PbTeO3 (C2/c): calculated and measured properties

Volume: calculated: r2SCAN 18.19 Å³/atom | lab: 17.46 Å³/atom (295 K, diffraction); 17.79 Å³/atom (diffraction)